[DFT (PBE)] Ca2CoPd2As4 (I4/mmm): largest spin moment on one atom = 0.000 μB
[DFT (PBEsol)] rhombohedral Ba2NdSbO6 (R-3), -3.6% uniaxial strain along [0001]: largest spin moment on one atom = 2.818 μB
[MS2] MnCoF4 (Cmmm): largest spin moment on one atom = 4.572 μB
[DFT (PBE)] monoclinic SrFe2Si9 (C2/c): largest spin moment on one atom = 0.000 μB
[DFT (PBE)] rhombohedral Ni4SnAs10 (R3m): largest spin moment on one atom = 0.000 μB
[PBE+U] Na3LiMn2O6 (P-31m): largest spin moment on one atom = 3.160 μB
[DFT (PBEsol)] BaPbFeBiO6 (F-43m): largest spin moment on one atom = 2.463 μB
[DFT (PBE)] rhombohedral VOF (R-3): largest spin moment on one atom = 1.666 μB
[PBE+U] Ba2MnTeO6 (I4/mmm): largest spin moment on one atom = 4.570 μB [lab value: Ba2MnTeO6 (Fm-3m): ordered moment = 4.34 μB (for Mn, 2.1 K, neutron powder diffraction)]
[r2SCAN meta-GGA] LiFeNbO4 (P4322): largest spin moment on one atom = 3.600 μB
[r2SCAN meta-GGA] orthorhombic RbNa2MnO3 (Pnma): largest spin moment on one atom = 3.670 μB
[DFT-LDA] MnZnS2 (Cm), -2% biaxial strain in the (010) plane: largest spin moment on one atom = 3.756 μB
[r2SCAN meta-GGA] tetragonal Sr4VMn2O10 (I4/mmm): largest spin moment on one atom = 3.190 μB
[DFT (PBE)] PbMn5SeTe5 (P3m1): largest spin moment on one atom = 4.341 μB
[DFT (PBE)] MnZnTi2O6 (R3), +0.75% shear strain between [1-100] and [11-20]: largest spin moment on one atom = 4.230 μB, energy relative to the unstrained cell = 0.132 meV/atom, shear stress = 0.554 GPa
[DFT (PBEsol)] orthorhombic Co2NiPtGe2Si2 (Pmm2): largest spin moment on one atom = 0.452 μB
[r2SCAN meta-GGA] rhombohedral AgCd3VO6 (R-3c): largest spin moment on one atom = 0.000 μB
[HSE06 hybrid DFT] trigonal ScVBr6 (P-31m) (remark: doubtful: the run may have ended in a false, metastable or unconverged electronic or spin state): largest spin moment on one atom = 1.925 μB
[AM05] cubic K2SrNiN6O12 (Fm-3): largest spin moment on one atom = 1.383 μB
[PBE+U] Sr3IrMnO7 (I4mm): largest spin moment on one atom = 3.450 μB
[PBE+U] KCoF4 (Amm2): largest spin moment on one atom = 3.270 μB
[r2SCAN meta-GGA] monoclinic K3Cr2O2F7 (C2/c): largest spin moment on one atom = 2.070 μB
[DFT (PBE)] Y3Fe3Ge2Si (P63/mmc): largest spin moment on one atom = 1.990 μB
[DFT (PBEsol)] MgFe2O4 (I41/amd), +0.8% biaxial strain in the (100) plane: largest spin moment on one atom = 3.692 μB, energy relative to the unstrained cell = 0.972 meV/atom, mean in-plane stress, positive in tension = 2.046 GPa [lab value: MgFe2O4 (spinel, Fd-3m): ordered moment = 3.89 μB (for Fe, Fe3+ on tetrahedral A site, 14 mol% Mg on A sites, neutron diffraction)]